{"compound": "Ag1 In1 Si1 Te4 Zn1", "space_group": "I-4", "method": "HSE", "calculated minimum direct band gap [eV]": 1.433}
{"compound": "H2 O6 P2 Zr1", "space_group": "P-3m1", "method": "HSE06+D3", "calculated minimum direct band gap [eV]": 6.170}
{"compound": "Ba1 Ca1 O6 Ti2", "space_group": "Pmm2", "system": "-1.2% biaxial strain in the (100) plane", "method": "PBE0+SOC", "calculated minimum direct band gap [eV]": 4.508}
{"compound": "C10H8N2S2", "space_group": "P21/c", "method": "rVV10", "calculated minimum direct band gap [eV]": 2.875}
{"compound": "Ge1 In2 O5 Sn1", "space_group": "P3m1", "method": "HSE", "calculated minimum direct band gap [eV]": 1.208, "median energy of optical transitions [eV]": 4.630}
{"compound": "Mo1 Se6 W2", "space_group": "P-6m2", "system": "at 1 GPa", "method": "HSE06+D3", "calculated minimum direct band gap [eV]": 1.814, "directional harmonic mean hole mass ⟨1/mh*⟩⁻¹ [mₑ]": 0.832}
{"compound": "Al1 Cu2 Ga1 Se4", "space_group": "Aem2", "system": "+3.6% biaxial strain in the (001) plane", "method": "LAK", "calculated minimum direct band gap [eV]": 0.345}
{"compound": "Cl6 Ge2 Li1 Na1", "space_group": "R3", "method": "GGA-PBEsol", "remark": "doubtful", "calculated minimum direct band gap [eV]": 3.114}
{"compound": "Pt1 Se6 Sn2", "space_group": "C2/m", "system": "+1% biaxial strain in the (001) plane", "method": "HSE", "calculated minimum direct band gap [eV]": 1.618}
{"compound": "Au2SiSe3", "space_group": "Cmc21", "method": "HSE", "remark": "doubtful: it relaxed to a cell whose proportions differ from the given one's by over 8%", "calculated minimum direct band gap [eV]": 2.673, "directional harmonic mean hole mass ⟨1/mh*⟩⁻¹ [mₑ]": 1.121}
{"compound": "Al2 O5 Zr1", "space_group": "Cmcm", "method": "HSE", "calculated minimum direct band gap [eV]": 6.713, "directional harmonic mean hole mass ⟨1/mh*⟩⁻¹ [mₑ]": 1.094, "VRH shear modulus G [GPa]": 76.29, "Hill-averaged Young's modulus [GPa]": 199.1, "νH": 0.305, "vL (polycrystal) [km/s]": 8.037}
{"compound": "Ag4 Ge1 S6 Si1", "space_group": "Cm", "system": "at 2 GPa", "method": "TPSS", "calculated minimum direct band gap [eV]": 1.362}
{"compound": "O12 Sc6 W1", "space_group": "R-3", "system": "at 1.5 GPa", "method": "M11", "calculated minimum direct band gap [eV]": 10.34}
{"compound": "lead hafnium oxide", "space_group": "P21/m", "system": "on the lattice of PbTiO3", "method": "B1WC", "calculated minimum direct band gap [eV]": 3.347, "experiment": "unstrained PbHfO3 (perovskite, Pbam): band gap = 3.4 eV (optical measurement)"}
{"compound": "C10H12N4O5S", "space_group": "P1", "method": "HSE06+D3", "calculated minimum direct band gap [eV]": 4.349}
{"compound": "Cd2 Si1 Te4", "space_group": "I-42m", "system": "on the lattice of Hg2SiTe4", "method": "BLYP", "calculated minimum direct band gap [eV]": 1.535}
{"compound": "MgGeTl2In2O8", "space_group": "Cm", "method": "HSE", "calculated minimum direct band gap [eV]": 2.261}
{"compound": "Al1 F8 Nb1", "space_group": "Amm2", "method": "HSE06+D3", "calculated minimum direct band gap [eV]": 6.466, "median energy of optical transitions [eV]": 13.49}
{"compound": "silicon(IV) bromide", "space_group": "I-43m", "method": "LDA", "calculated minimum direct band gap [eV]": 4.089}
{"compound": "Ba3GaO4F", "space_group": "I4/mcm", "method": "r²SCANh", "calculated minimum direct band gap [eV]": 5.640}
{"compound": "B2S2O9", "space_group": "C2", "system": "+1.5% biaxial strain in the (001) plane", "method": "r²SCANh", "calculated minimum direct band gap [eV]": 9.052}
{"compound": "Bi1 Nb1 O6 Sn2", "space_group": "R3", "method": "GW (G₀W₀@r²SCAN)", "calculated minimum direct band gap [eV]": 3.763}
{"compound": "BaTi2O5", "space_group": "Pnma", "system": "+1.5% biaxial strain in the (100) plane", "method": "HSE", "calculated minimum direct band gap [eV]": 4.678}
{"compound": "CH7N7O4", "space_group": "Pc", "system": "-1% biaxial strain in the (001) plane", "method": "rVV10", "calculated minimum direct band gap [eV]": 2.075}
{"compound": "MgBi2O6", "space_group": "P42/mnm", "method": "HSE", "calculated minimum direct band gap [eV]": 0.998, "experiment": "optical gap = 1.61 eV (diffuse reflectance)"}
{"compound": "Hf4 S6 Se4 Sn1", "space_group": "P3m1", "system": "at 0.5 GPa", "method": "r²SCANh", "calculated minimum direct band gap [eV]": 2.168}
{"compound": "K1 N2 Ta1", "space_group": "Fd-3m", "method": "r²SCAN+rVV10", "calculated minimum direct band gap [eV]": 1.809, "experiment": "K1 N2 Ta1 (Pbca): band gap = 2.5 eV (powder, diffuse reflectance)"}
{"compound": "I2 Se1 Sr2", "space_group": "R-3m", "method": "HSE06+D3", "calculated minimum direct band gap [eV]": 4.402, "VRH shear modulus G [GPa]": 7.91, "Hill-averaged Young's modulus [GPa]": 19.99, "c11 [GPa]": 39.38, "c12 [GPa]": 9.94, "c13 [GPa]": 6.41}
{"compound": "Ge1 Na2 S1 Se2", "space_group": "Cmc21", "method": "HSE", "calculated minimum direct band gap [eV]": 3.013, "median energy of optical transitions [eV]": 6.884}
{"compound": "F6 In1 Tl1", "space_group": "R-3", "method": "ωB97X", "calculated minimum direct band gap [eV]": 9.674}
{"compound": "Mg1 Pb3 S2 Se1 Te1", "space_group": "I4mm", "method": "TPSS", "calculated minimum direct band gap [eV]": 0.702}
{"compound": "Be3 Pb3 S2 Se4", "space_group": "Cm", "system": "+1.5% uniaxial strain along [010]", "method": "PBEsol+D3(BJ)", "calculated minimum direct band gap [eV]": 1.214}